Task: estimate the DFT-r2SCAN result for ScAgCuCd (F-43m, #216) (remark: without LO-TO splitting).
Answer: highest Γ-point phonon frequency 215 cm⁻¹

Q: What does DFT-PBEsol give for orthorhombic GdScO<sub>3</sub> (-2% uniaxial strain parallel to [001]) (remark: without LO-TO splitting)?
A: The highest Γ-point phonon frequency is 660 cm⁻¹.
In experiments on unstrained GdScO3 (Pnma), the highest zone-centre phonon is 669 cm⁻¹ (single crystal, polarized Raman scattering at room temperature).

Q: What does SOGGA give for Sr<sub>2</sub>CaSe<sub>3</sub> (P-3m1, #164) (remark: without LO-TO splitting)?
A: The highest Γ-point phonon frequency is 231 cm⁻¹.

Q: What does DFT-HSE06 give for La<sub>2</sub>Ni<sub>3</sub>Ge (R-3m, #166) (remark: doubtful: it relaxed to a cell whose proportions differ from the given one's by over 8%; without LO-TO splitting)?
A: The highest Γ-point phonon frequency is 199 cm⁻¹.